We ran r2SCAN meta-GGA on ScCo2C2 (P63/mmc) and found that its formation energy from the elements is -0.23 eV per atom.
We ran HSE06 hybrid DFT on Ba₂Mn₃Sb₂Te₂ (P4̄m2, no. 115) and found that its calculated band gap is 1.07 eV.
We ran BEEF-vdW on rock-salt LaP (Fm3̄m, no. 225) and found that its cell volume per atom is 27.9 Å^3/atom. Experimentally, it has a volume of 27.34 Å³/atom (diffraction).
We ran GGA-PBE on Cs₇Au₃Sn₄ (P4̄3m, no. 215) and found that its calculated smallest direct gap is 0.38 eV.